Simulation summary

Calculations on Tb3Y2Ru2O12 in C2/m with DFT (PBEsol) yield a V/N of 12.6 Å3/atom.

Calculations on ZnSiO₃ in R3c with DFT (PBEsol) yield a V/N of 8.4 Å3/atom. In experiments on ZnSiO3 (C2/c), the volume is 11.05 Å³/atom (diffraction).

Calculations on Al₄AgCuCo₂ in C222 with r2SCAN+rVV10 yield a V/N of 12.8 Å3/atom.

With DFT (r2SCAN), we obtain for Ir2Cu2S3O3 in Cm a V/N of 14.9 Å3/atom.

With DFT (PBEsol), we obtain for ZnCdS₂ in Cm a V/N of 21.8 Å3/atom.

With DFT (PBEsol), we obtain for Sc2Mo2B3 in P-1 a V/N of 13.8 Å3/atom.

Calculations on Y6Bi3TeSe2 in C2/m with DFT (PBEsol) yield a V/N of 27.5 Å3/atom.

Calculations on In4Au8Bi3Sb in Fmm2 with DFT (r2SCAN) yield a V/N of 24.0 Å3/atom.